Calculated properties

When MnNi3 [P4/mmm] is calculated with SevenNet-l3i5 (machine-learned potential) (remark: doubtful: it relaxed to a cell whose proportions differ from the given one's by over 8%), the mean atomic volume is 11 A^3/atom. As measured, MnNi3 (Pm-3m) has a volume of 11.60 Å³/atom (diffraction).
We ran DFT (PBE) on Ba$_{2}$MgFe$_{4}$Sn$_{4}$ [Cmcm, No. 63] and found that its ΔE$_{f}$ is -0.2 eV per atom.
When Dy$_{2}$CrSbO$_{7}$ [Imma, No. 74] is calculated with PBE+U, the mean atomic volume is 12 A^3/atom.
When a 2D sheet of BiSb$_{5}$Se$_{9}$ (+2.4% in-plane uniaxial strain perpendicular to the shortest lattice vector, other dimensions fixed) is calculated with LAK, the conduction-band effective mass is 0.15 m₀.
When α-B [R-3m] (-0.75% uniaxial strain along [1-100]) is calculated with DFT (PBEsol), the mean atomic volume is 7 A^3/atom. Measurements on unstrained B (R-3m) find a volume of 7.32 Å³/atom (diffraction).
We ran DFT (PBE) on α-WB [I4$_{1}$/amd, No. 141] (biaxial ε$_{∥}$ = -3%, (001) plane) (remark: doubtful: the run may have ended in a false, metastable or unconverged electronic or spin state) and found that its theoretical band gap is 0.0 eV. When unstrained WB (I41/amd) is measured, the band gap is 0 eV (a metal, no gap).
When Zn$_{3}$Sb$_{2}$ [Pn-3m, No. 224] (pressurized to 4 GPa) is calculated with DFT (PBE), the lattice parameter along the a axis is 6.197 Å, the density ρ is 6.136 g/cm³, the ⟨d$_{NN}$⟩ is 2.683 Å and the ⟨d⟩ from the Sb site to its 6 NNs is 2.683 Å. As measured, Zn3Sb2 (phase not stated) at ambient pressure has a density of 6.327 g/cm³.
When cubic perovskite RbZnF$_{3}$ (biaxial ε$_{∥}$ = +2%, (110) plane) is calculated with PBE+D3, the energy relative to the unstrained structure is 4.319 meV per atom and the average in-plane normal stress (+ tensile, − compressive) is 2.290 GPa.